{"compound": "HgPb3STe3", "space_group": "Pmm2", "method": "PET-OMat-S (machine-learned potential)", "cell volume per atom [Å3/atom]": 34}
{"compound": "ordered W0.5Mo0.5SSe", "space_group": "P3m1", "method": "GFN1-xTB (tight binding)", "cell volume per atom [Å3/atom]": 18}
{"compound": "Fe3SeTe2", "space_group": "P4mm", "system": "+3% uniaxial strain along [100]", "method": "PBE+D3(BJ)", "cell volume per atom [Å3/atom]": 19}
{"compound": "Zr4CN3", "space_group": "R-3m", "system": "-0.75% biaxial strain in the (10-10) plane", "method": "GGA-PBEsol", "cell volume per atom [Å3/atom]": 12}
{"compound": "TiVO4", "space_group": "Pmc21", "system": "+1% biaxial strain in the (001) plane", "method": "MACE-MPA-0 (machine-learned potential)", "cell volume per atom [Å3/atom]": 17}
{"compound": "La2Co3", "space_group": "Cmce", "system": "+3% uniaxial strain along [100]", "measured": "unstrained La2Co3 (Cmce): volume = 19.59 Å³/atom (diffraction)", "method": "GGA-PBE", "cell volume per atom [Å3/atom]": 19}
{"compound": "HfSiC2", "space_group": "P3m1", "system": "P3m1 order with 12% unlike pairs", "method": "optB88-vdW", "cell volume per atom [Å3/atom]": 13}
{"compound": "ordered CdS0.75Se0.25", "space_group": "R-3m", "system": "at 1.5 GPa", "method": "GGA-PBE", "cell volume per atom [Å3/atom]": 21}
{"compound": "FeNiB", "space_group": "Fmmm", "method": "GGA-PBE", "cell volume per atom [Å3/atom]": 9}
{"compound": "awaruite (Ni3Fe)", "measured": "volume = 11.14 Å³/atom (diffraction)", "method": "optB86b-vdW", "cell volume per atom [Å3/atom]": 11}
{"compound": "ordered Cd0.5Zn0.5Se0.75Te0.25", "space_group": "Cm", "system": "-3% biaxial strain in the (001) plane", "method": "SevenNet-0 (machine-learned potential)", "cell volume per atom [Å3/atom]": 27}
{"compound": "ordered AlSe0.5S0.5", "space_group": "P-3m1", "method": "PBE+D3(BJ)", "cell volume per atom [Å3/atom]": 23}
{"compound": "Al2AsSb", "space_group": "P-4m2", "system": "-1% uniaxial strain along [110]", "method": "GGA-PBEsol", "cell volume per atom [Å3/atom]": 26}
{"compound": "211 MAX phase V2AlC", "method": "PET-OMAD-S (machine-learned potential)", "cell volume per atom [Å3/atom]": 12}
{"compound": "GeSiO4", "space_group": "P321", "system": "at 3 GPa", "method": "SCAN", "cell volume per atom [Å3/atom]": 16}
{"compound": "wurtzite CdS", "system": "+1% biaxial strain in the (0001) plane", "measured": "unstrained CdS (P63mc): volume = 25.12 Å³/atom (diffraction)", "method": "Stillinger-Weber (force field)", "cell volume per atom [Å3/atom]": 25}